Task: estimate the HSE result for a neutral Mo-on-Nb antisite (site 2 of 3) in Nb3W3Mo (space group Cm) (28-atom cell).
Answer: DOS near E$_{F}$ (about ±0.4 eV) 0.476 states/eV per atom

Q: What does DSH give for selenium substituting for beryllium in BeO (space group #136) (12.5% Se)?
A: The calculated largest E$_{g}$ near the Fermi energy is 4.455 eV and the calculated energy gap between occupied and unoccupied states is 4.455 eV.
In the lab, undoped BeO (wurtzite, P63mc) shows a band gap of 10.6 eV.

Q: What does r2SCAN+rVV10 give for a neutral Pd vacancy in LaPdNiSb2 (space group P4/nmm) (30-atom cell, from the pure elements)?
A: The formation energy E$_{f}$ is 1.12 eV.

Q: What does GGA-PBEsol give for Ti$_{2}$CoCu (space group #99)?
A: The bulk modulus B$_{0}$ is 152 GPa.